DFT results

## tetragonal Mg2TaIn (P4/mmm)
DFT (LDA) results
enthalpy of formation: 0.1 eV atom⁻¹

## tetragonal Pd2InTi (P4/mmm)
r²SCAN-L results
volume: 17 Å³/atom

## trigonal Ca3SSe2 (P-3m1), 2 GPa
HSE06+BSE results
index of refraction at 589 nm (excitons included): 2.500

## NbW3 (Immm), at 4 GPa
optB86b-vdW results
DOS within ~0.2 eV of EF: 0.392 states/eV per atom
mean magnitude of the group velocity on the Fermi surface: 7.873 10⁵ m/s

## β-Al2TiO5 (Cmcm), +2% uniaxial strain along [001], other dimensions held
rigid-ion Morse (force field) results
remark: doubtful: it relaxed to a cell whose proportions differ from the given one's by over 8%
elastic strain energy: 2.815 meV per atom
uniaxial stress σ (positive in tension): 4.220 GPa

## cubic Ti2MoPt (Fm-3m)
SevenNet-l3i5 (machine-learned potential) results
volume: 16 Å³/atom

## HfZr4S3Se7 (P3m1)
TASK results
calculated lowest direct bandgap: 1.611 eV

## LaTi2Ni (P4/mmm)
vdW-DF-cx results
remark: doubtful
mean magnitude of the group velocity on the Fermi surface: 2.211 10⁵ m/s

## tetragonal Cs5CuO2Te (P4/mmm)
PBEsol+U results
remark: doubtful
harmonic mean of the directional hole effective masses: 1.786 m_e

## CsCl-type FeSi
DFT-PBEsol results
volume: 10 Å³/atom

## InB3P2Sb2 (P-4m2)
AM05 results
enthalpy of formation: 0.2 eV atom⁻¹

## monoclinic Al4PAsSb2 (Cm)
hybrid DFT (HSE06) results
harmonic mean of the directional hole effective masses: 0.232 m_e

## TaVCu6Zn4 (I4/mmm)
SG4 results
enthalpy of formation: 0.0 eV atom⁻¹

## tetragonal MgTiPt6 (P4/mmm)
DFT (r2SCAN) results
calculated E_gap: 0.0 eV

## orthorhombic Sc4YAlN6 (Amm2)
DFT (r2SCAN) results
harmonic mean of the directional hole effective masses: 0.430 m_e

## Y3Zn2Si (P4/mmm)
SevenNet-0 (machine-learned potential) results
B0: 70 GPa

## CaZrBi2 (R-3m), -2.4% uniaxial strain along [1-100]
PET-OMat-S (machine-learned potential) results
lowest optical-branch frequency at the BZ center (negative for an imaginary mode): 81.62 cm^-1

## PtAl4Sn (P4/mmm), on the lattice of PtAl4Ge
DFT (r2SCAN) results
bulk resistivity × MFP, c direction: 26.48 10⁻¹⁶ Ω m²

## tetragonal Ti2Ru3Al (P4/mmm)
AM05 results
DOS within ~0.2 eV of EF: 0.440 states/eV per atom

## monoclinic NaS2F2 (C2/m)
DFT (LDA) results
DOS within ~0.2 eV of EF: 0.074 states/eV per atom
modulus of rigidity (Hill average): 18.54 GPa
Young's modulus (Voigt–Reuss–Hill average): 48.34 GPa
Poisson's ratio (Voigt–Reuss–Hill average): 0.304
isotropic aggregate VP: 4.865 km/s
polycrystalline transverse sound velocity: 2.582 km/s

## tetragonal NaNbO3 (P4mm)
hybrid DFT (HSE06) results
volume: 12 Å³/atom
expt.: NaNbO3 (Pbcm): volume 11.92 Å³/atom (diffraction)

## orthorhombic SrAg2GaSn (Imm2)
hybrid DFT (HSE06) results
enthalpy of formation: -0.3 eV atom⁻¹

## Ru2RhAl3 (Cmmm)
DFT (r2SCAN) results
volume: 13 Å³/atom

## Nb4Rh4Bi3Sb (P-43m)
hybrid DFT (HSE06) results
enthalpy of formation: -0.3 eV atom⁻¹

## NbFe4Pd (F-43m)
hybrid DFT (HSE06) results
lowest optical-branch frequency at the BZ center (negative for an imaginary mode): 92.71 cm^-1

## tetragonal HfRu4Zn2Ge (P4/mmm)
rSCAN results
enthalpy of formation: -0.3 eV atom⁻¹

## monoclinic Ag2InGaSe2Te2 (C2), (001) in-plane biaxial strain of +2%
DFT-PBEsol results
lowest optical-branch frequency at the BZ center (negative for an imaginary mode): 27.20 cm^-1

## tetragonal YTi2N3 (I4/mmm), 6 GPa
DFT (r2SCAN) results
DOS within ~0.2 eV of EF: 0.390 states/eV per atom

## hexagonal TiGe (P-6m2)
r²SCAN+rVV10 results
net magnetic moment μ: 0.5 μB/atom

## orthorhombic YPt2Ag3 (Imm2)
hybrid DFT (HSE06) results
volume: 19 Å³/atom

## tetragonal ZrO2 (P42/nmc), (100) in-plane biaxial strain of -2%
evGW0@PBEsol results
calculated lowest direct bandgap: 5.930 eV
expt.: ZrO2 (tetragonal, P42/nmc): smallest direct gap 5.87 eV (film, nanostructure, 5 nm layers in Al2O3 nanolaminate, Al2O3 absorption subtracted, optical transmission and reflection)

## trigonal Ge2In2STe4 (P-3m1)
hybrid DFT (HSE06) results
remark: doubtful
calculated E_gap: 0.4 eV